DFT results

Measurements on PbTiO3 (P4mm) find a volume of 12.63 Å³/atom (diffraction). PBE predicts that lead titanate (Amm2, no. 38) has a volume of 13.0 Å³/atom.
Experiment gives SiO2 (P3221) a volume of 12.55 Å³/atom (diffraction). PBE gives silica (I4₁/amd, no. 141) a volume of 8.8 Å³/atom.
PBEsol gives GaIn₃SbAs₃ (Pmm2, no. 25) a volume of 28.3 Å³/atom.
PBE+D3(BJ) predicts that Sc2TeSe (P3m1) has a volume of 23.9 Å³/atom.
PET-OMat-S (machine-learned potential) predicts that GaSc₂N₃ (I4/mmm, no. 139) has a volume of 11.1 Å³/atom.
PBE gives TiW (Cmmm) a volume of 16.2 Å³/atom.
rev-vdW-DF2 gives Sc₂GeSb₂Se₇ (P3̄m1, no. 164) a volume of 25.3 Å³/atom.
SevenNet-0 (machine-learned potential) gives RuNb₃CN₂ (I4mm, no. 107) (at 6 GPa) a volume of 11.8 Å³/atom.
PBEsol predicts that LiBSe2 (Cm) (at 15 GPa) has a volume of 14.4 Å³/atom.
PBEsol predicts that Sn₂CoLi₆ (P6̄2m, no. 189) has a volume of 17.0 Å³/atom.
r2SCAN+rVV10 gives Mo₂BiTlO₆ (Pmm2, no. 25) (-1.5% biaxial strain in the (100) plane) a volume of 12.8 Å³/atom.
LDA predicts that zinc-blende SiGe (at 6 GPa) has a volume of 19.5 Å³/atom.